Computed values

PBE gives ordered Ga$_{0.5}$Al$_{0.5}$P [Cm] an average volume per atom of 20.9 Å³ per atom.
PBEsol gives ordered Mg$_{0.5}$Zn$_{0.5}$S$_{0.5}$Se$_{0.5}$ [P3m1] (remark: without LO-TO splitting) a highest-frequency Γ mode without LO–TO splitting of 349 cm⁻¹.
PBEsol predicts that Zr$_2$TaMoSi$_4$ [Pmm2] has a mean density of states in a window of roughly ±0.2 eV centred on E$_F$ of 0.522 states/eV per atom.
PBEsol predicts that In$_2$GaSb$_3$ [Imm2] (-0.8% uniaxial strain along [010]) has a maximum first-shell Sb–neighbour separation r$_{max}$ of 2.808 Å and a strain averaged over the two transverse directions of 0.235 %.
PBEsol gives TaWCo$_3$Cu [R3m] (remark: doubtful: it includes the strain energy of another functional's geometry) a formation energy per atom of 0.00 eV atom⁻¹.
PBEsol predicts that R-Nb$_2$O$_5$ [C2/m] (+0.5% uniaxial strain along [010]) has a maximum first-shell Nb–neighbour separation r$_{max}$ of 2.181 Å and a strain averaged over the two transverse directions of -0.151 %.
optB88-vdW predicts that PtNiSi$_2$ [Pmn2$_1$] has a mean density of states in a window of roughly ±0.2 eV centred on E$_F$ of 0.305 states/eV per atom.
HSE06+D3(BJ) gives Hg$_3$S$_2$Se [I$\bar{4}$m2] a computed band gap of 0.21 eV.
PBEsol predicts that Ba$_2$ZrMoO$_6$ [Fm$\bar{3}$m] (-3.6% uniaxial strain along [111], other dimensions held) has a mean density of states in a window of roughly ±0.2 eV centred on E$_F$ of 0.355 states/eV per atom, a spin polarization near E$_F$ of 16.30 % and a uniaxial tensile stress (negative in compression) of -11.26 GPa.
EAM (force field) gives L10 AuAg a lowest Γ-point phonon frequency excluding acoustic modes (imaginary reported as negative) of 98.09 cm⁻¹.
r2SCAN predicts that Na4Zn4AsP3 [P-43m] has an electron band mass of 0.07 m0.
rev-vdW-DF2 predicts that Ga$_8$N$_5$As$_3$ [P3m1] has a computed band gap of 0.00 eV.
Experimentally, MnSi (B20, P213) has an ordered moment of 0.4 μB (for Mn, approximate, low-temperature helical phase). r2SCAN gives MnSi [P6$_3$/mmc] (started as wurtzite) a mean density of states in a window of roughly ±0.2 eV centred on E$_F$ of 0.472 states/eV per atom, an average Fermi velocity of 5.118 10⁵ m/s, a spin polarization near E$_F$ of -16.73 % and a maximum atom-resolved spin moment of 2.984 Bohr magnetons.
In the lab, Sr2NiMoO6 (I4/m) shows a volume of 12.16 Å³/atom (diffraction). PBEsol+U gives tetragonal Sr$_2$NiMoO$_6$ (remark: not the ground state) an average volume per atom of 12.1 Å³ per atom.
Experimentally, PbTe (cubic, Fm-3m) at ambient pressure has a band gap of 0.31 eV (298 K). PBE gives rock-salt PbTe [Fm$\bar{3}$m] (at 1.5 GPa) a computed band gap of 0.64 eV.
LAK gives TaNb2TiN4 [R3m] (remark: doubtful: it includes the strain energy of another functional's geometry) a formation energy per atom of -1.20 eV atom⁻¹.